{"compound": "rhombohedral ordered Sn0.1Ge0.7Si0.2", "space_group": "R3m", "system": "+2% biaxial strain in (0001), no Poisson relaxation", "method": "DFT (PBE)", "mean nearest-neighbour (NN) spacing [Å]": 2.505, "shortest bond length from Si to its first coordination sphere [Å]": 2.446, "maximum distance from Si to its first-shell neighbors [Å]": 2.645}
{"compound": "orthorhombic ZrSiO4", "space_group": "Cmmm", "system": "6 GPa", "method": "GLLB-SC", "conduction-band effective mass [m0]": 0.69}
{"compound": "TaW4C5", "space_group": "P-6m2", "method": "DFT (r2SCAN)", "electronic density of states near the Fermi level (within about 0.2 eV) [states/eV per atom]": 0.246}
{"compound": "ZrSnS4", "system": "sheet, +2% uniaxial strain in its plane, at right angles to a shortest lattice vector", "method": "DFT (PBE)", "electron affinity (EA) [eV]": 6.31}
{"compound": "CsCl-type MgPd", "space_group": "Pm-3m", "method": "rVV10", "electronic density of states near the Fermi level (within about 0.2 eV) [states/eV per atom]": 0.431, "direction-averaged ωp [eV]": 7.515, "(ρλ)_avg over directions [10⁻¹⁶ Ω m²]": 8.159}
{"compound": "CuInSn", "space_group": "Cm", "method": "WC", "electronic density of states near the Fermi level (within about 0.2 eV) [states/eV per atom]": 0.342, "mean Fermi velocity ⟨vF⟩ [10⁵ m/s]": 10.98}
{"compound": "tetragonal ordered Hf0.25Zr0.75O2", "space_group": "I-42m", "system": "-0.8% biaxial strain parallel to (110)", "method": "DFT (PBE)", "remark": "doubtful", "orientationally averaged effective hole mass (harmonic average) [m0]": 1.562}
{"compound": "cubic HfSn5N8", "space_group": "F-43m", "method": "PET-OMAD-S (machine-learned potential)", "lowest optical phonon frequency at Γ (imaginary shown as negative) [cm^-1]": 104.8}
{"compound": "hexagonal Bi", "space_group": "P63/mmc", "method": "MACE-MPA-0 (machine-learned potential)", "energy relative to the R-3m phase [meV atom⁻¹]": 115.3}
{"compound": "cubic W", "space_group": "Im-3m", "measured": "volume = 15.85 Å³/atom (298 K, diffraction)", "method": "DFT (r2SCAN)", "average volume per atom [A^3/atom]": 15.7}
{"compound": "trigonal YGaInN3", "space_group": "P3m1", "system": "constrained to the YScInN3 lattice", "method": "DFT (PBEsol)", "conduction-band effective mass [m0]": 0.12}
{"compound": "CoAl2", "space_group": "I4/mmm", "method": "DFT (PBE)", "lowest optical phonon frequency at Γ (imaginary shown as negative) [cm^-1]": 225.4}
{"compound": "tetragonal MgCd2ZnTe4", "space_group": "I-4", "method": "DFT (PBE)", "conduction-band effective mass [m0]": 0.09}
{"compound": "orthorhombic Sn2CO6", "space_group": "C222", "method": "DFT (r2SCAN)", "remark": "doubtful", "orientationally averaged effective hole mass (harmonic average) [m0]": 5.316}
{"compound": "bcc Mo", "measured": "shear modulus = 117 GPa (297 K), Young's modulus = 320 GPa (fiber), C11 = 463 GPa (bcc, single crystal, 300 K), C12 = 176 GPa (single crystal, 293 K, ultrasonic)", "method": "DFT (PBE)", "electronic density of states near the Fermi level (within about 0.2 eV) [states/eV per atom]": 0.633, "mean Fermi velocity ⟨vF⟩ [10⁵ m/s]": 7.740, "shear modulus (VRH average) [GPa]": 117.4, "isotropic Young's modulus in the Voigt–Reuss–Hill (VRH) scheme [GPa]": 306.4, "c11 [GPa]": 460.5, "c12 [GPa]": 161.4}
{"compound": "NaLaZr2O6", "space_group": "Pmma", "system": "+3.6% biaxial strain in the (010) plane", "method": "LAK", "remark": "doubtful", "orientationally averaged effective hole mass (harmonic average) [m0]": 4.592}
{"compound": "PbZn5S2Se4", "space_group": "Cm", "method": "MACE-MPA-0 (machine-learned potential)", "average volume per atom [A^3/atom]": 24.8}
{"compound": "MgCdSe2", "space_group": "R3m", "system": "-0.5% biaxial strain in the (10-10) plane", "method": "DFT (r2SCAN)", "remark": "without LO-TO splitting", "highest optical phonon frequency at Γ [cm^-1]": 283}
{"compound": "Al2AsSb", "space_group": "P-4m2", "system": "-2% uniaxial strain along [110]", "method": "PBE+D3(BJ)", "average volume per atom [A^3/atom]": 25.7}
{"compound": "cubic CaLaAl2O6", "space_group": "Fm-3m", "method": "DFT (PBE)", "ν_VRH": 0.269, "aggregate compressional wave velocity VP [km s⁻¹]": 7.754, "transverse elastic wave velocity in the polycrystal [km s⁻¹]": 4.356, "elastic Debye temperature θD [K]": 652.0}
{"compound": "MgH2O2", "system": "sheet", "method": "DFT (PBE)", "electron affinity (EA) [eV]": 1.21}
{"compound": "tetragonal ScNbO4", "space_group": "P-4m2", "system": "16 GPa", "measured": "ScNbO4 (P2/c): optical gap = 4.8 eV (from a fit with excitons, not a Tauc plot, at room temperature, by diffuse reflectance, on a powder)", "method": "hybrid DFT (HSE06)", "computed lowest direct bandgap [eV]": 3.683}
{"compound": "monoclinic SnGeSiO6", "space_group": "P2", "method": "DFT (PBE)", "computed band gap [eV]": 2.74}
{"compound": "β-TeO3", "system": "-1.5% biaxial strain parallel to (0001)", "measured": "unstrained TeO3 (VF3-type rhombohedral (phase I, beta-TeO3), R-3c): band gap = 3.25 eV (powder)", "method": "DFT (r2SCAN)", "computed band gap [eV]": 1.80}
{"compound": "Na2CO3", "space_group": "C2/m", "system": "+1.5% biaxial strain in the (001) plane", "method": "HSE06@PBE", "computed lowest direct bandgap [eV]": 5.990}
{"compound": "tetragonal Pb2ZrHfO6", "space_group": "P4/mmm", "method": "GW (G0W0 from PBE)", "computed band gap [eV]": 2.57}
{"compound": "monoclinic ordered WSe1.25S0.75", "space_group": "Cm", "system": "-1.2% biaxial strain parallel to (100)", "method": "PBE+D3(BJ)", "maximum distance from W to its first-shell neighbors [Å]": 2.534, "out-of-plane strain ε⊥ for the (100) orientation [%]": 0.443}
{"compound": "NaCrN2", "space_group": "I-42d", "system": "+1.6% biaxial strain in the (001) plane", "method": "AM05", "electronic density of states near the Fermi level (within about 0.2 eV) [states/eV per atom]": 0.461, "spin polarization ratio near the Fermi energy [%]": 24.51, "highest spin moment of any atom [Bohr magnetons]": 0.905}
{"compound": "trigonal SrMg2Sb2", "space_group": "P-3m1", "measured": "density = 4.2 g/cm³ (Al2CaSi2 type, X-ray density), a = 4.7, c = 7.83 Å (diffraction)", "method": "DFT (r2SCAN)", "density [g/cm^3]": 4.145, "mean nearest-neighbour (NN) spacing [Å]": 2.978, "unit cell dimension a [Å]": 4.724, "c [Å]": 7.872, "average of the 4 shortest interatomic distances from the Mg site [Å]": 2.881}
{"compound": "trigonal HfWCN", "space_group": "P3m1", "method": "DFT-LDA", "electronic density of states near the Fermi level (within about 0.2 eV) [states/eV per atom]": 0.357, "mean Fermi velocity ⟨vF⟩ [10⁵ m/s]": 3.687}
{"compound": "orthorhombic Ba3HfZr2O9", "space_group": "Amm2", "system": "constrained to the Ba3HfTi2O9 lattice", "method": "DFT (r2SCAN)", "mean nearest-neighbour (NN) spacing [Å]": 2.198, "average of the 4 shortest interatomic distances from the Zr site [Å]": 2.036}
{"compound": "B1 ScN", "measured": "Debye temperature = 721 K", "method": "DFT (PBEsol)", "ν_VRH": 0.188, "aggregate compressional wave velocity VP [km s⁻¹]": 9.981, "transverse elastic wave velocity in the polycrystal [km s⁻¹]": 6.190, "elastic Debye temperature θD [K]": 908.6}